First-principles data

In the lab, Ti (P63/mmc) shows a shear modulus of 44 GPa (alpha, hcp, commercially pure), a Young's modulus of 110 GPa (approximate), a Poisson's ratio of 0.35 (298 K), a C11 of 162.4 GPa (α, hexagonal close-packed, single crystal, 298 K, adiabatic), a C12 of 92 GPa (hcp alpha, single crystal, ultrasonic) and a C13 of 66 GPa (single crystal). According to rVV10, α-Ti in P63/mmc has an isotropic shear modulus of 47.2 GPa, an isotropic Young's modulus of 125 GPa, an isotropic Poisson's ratio of 0.320, an elastic constant C11 of 180 GPa, an elastic constant C12 of 85.7 GPa and an elastic constant C13 of 78.5 GPa.
Measurements on ZrSi2 (Cmcm) find a Young's modulus of 259.97 GPa and a Poisson's ratio of 0.22. At the PBEsol level, C49 ZrSi2 shows an isotropic shear modulus of 103 GPa, an isotropic Young's modulus of 246 GPa, an isotropic Poisson's ratio of 0.198, an elastic constant C11 of 252 GPa, an elastic constant C12 of 83.5 GPa and an elastic constant C13 of 98.0 GPa.
At the revPBE+D3 level, rock-salt SrSe shows an isotropic shear modulus of 29.4 GPa, an isotropic Young's modulus of 72.2 GPa, an isotropic Poisson's ratio of 0.229, an elastic constant C11 of 111 GPa, an elastic constant C12 of 11.1 GPa and an elastic constant C13 of 11.1 GPa.
When YLiF4 (I41/a) is measured, the shear modulus is 32 GPa, the Young's modulus is 75 GPa, the Poisson's ratio is 0.33 (tetragonal), the C11 is 121 GPa (ultrasonic), the C12 is 60.9 GPa (tetragonal, single crystal, 298 K) and the C13 is 52.6 GPa (ultrasonic). At the BLYP level, scheelite YLiF4 shows an isotropic shear modulus of 33.1 GPa, an isotropic Young's modulus of 86.7 GPa, an isotropic Poisson's ratio of 0.308, an elastic constant C11 of 114 GPa, an elastic constant C12 of 47.0 GPa and an elastic constant C13 of 54.4 GPa.
In the lab, ZnS (P63mc) shows a shear modulus of 33.3 GPa (single crystal), a Young's modulus of 87.3 GPa (single crystal), a Poisson's ratio of 0.31 (single crystal), a C11 of 124 GPa (single crystal, ultrasonic), a C12 of 66.3 GPa and a C13 of 50.9 GPa. At the revPBE level, wurtzite ZnS shows an isotropic shear modulus of 31.8 GPa, an isotropic Young's modulus of 81.8 GPa, an isotropic Poisson's ratio of 0.286, an elastic constant C11 of 109 GPa, an elastic constant C12 of 46.1 GPa and an elastic constant C13 of 34.2 GPa.
According to B3LYP, gillespite (FeBaSi4O10) has an isotropic shear modulus of 30.0 GPa, an isotropic Young's modulus of 80.4 GPa, an isotropic Poisson's ratio of 0.342, an elastic constant C11 of 176 GPa, an elastic constant C12 of 79.0 GPa and an elastic constant C13 of 52.4 GPa.
At the rev-vdW-DF2 level, hexagonal ReB4 in P6_3/mmc shows an isotropic shear modulus of 221 GPa, an isotropic Young's modulus of 536 GPa, an isotropic Poisson's ratio of 0.214, an elastic constant C11 of 571 GPa, an elastic constant C12 of 129 GPa and an elastic constant C13 of 123 GPa.
According to r²SCAN+D4, Cd2SiO4 in Fddd has an isotropic shear modulus of 46.1 GPa, an isotropic Young's modulus of 124 GPa, an isotropic Poisson's ratio of 0.345, an elastic constant C11 of 204 GPa, an elastic constant C12 of 73.5 GPa and an elastic constant C13 of 139 GPa.
At the r²SCAN+D3 level, Y-124 (Cu4YBa2O8) shows an isotropic shear modulus of 52.4 GPa, an isotropic Young's modulus of 138 GPa, an isotropic Poisson's ratio of 0.315, an elastic constant C11 of 294 GPa, an elastic constant C12 of 81.0 GPa and an elastic constant C13 of 114 GPa.
In experiments on CoTiSb (F-43m), the Young's modulus is 196 GPa (half-Heusler, polycrystal, PEM). At the revPBE+D3 level, half-Heusler CoTiSb in F-43m shows an isotropic shear modulus of 87.7 GPa, an isotropic Young's modulus of 223 GPa, an isotropic Poisson's ratio of 0.271, an elastic constant C11 of 299 GPa, an elastic constant C12 of 93.3 GPa and an elastic constant C13 of 93.3 GPa.
Experimentally, Ti2MgO5 (Cmcm) has a Young's modulus of 250 GPa (298 K). At the HSEsol level, karrooite (Ti2MgO5) shows an isotropic shear modulus of 83.8 GPa, an isotropic Young's modulus of 219 GPa, an isotropic Poisson's ratio of 0.308, an elastic constant C11 of 352 GPa, an elastic constant C12 of 167 GPa and an elastic constant C13 of 119 GPa.
As measured, NaI (Fm-3m) has a shear modulus of 8.59 GPa (NaCl structure, polycrystal, 298 K, Voigt-Reuss-Hill average of single-crystal constants, from single-crystal elastic constants), a Young's modulus of 22 GPa, a Poisson's ratio of 0.25 (298.15 K), a C11 of 30.35 GPa (NaCl type, single crystal, 298 K) and a C12 of 8.8 GPa (NaCl structure, single crystal, 298 K, adiabatic, ultrasonic). At the rVV10 level, rock-salt NaI shows an isotropic shear modulus of 9.76 GPa, an isotropic Young's modulus of 24.9 GPa, an isotropic Poisson's ratio of 0.276, an elastic constant C11 of 38.2 GPa, an elastic constant C12 of 8.7 GPa and an elastic constant C13 of 8.7 GPa.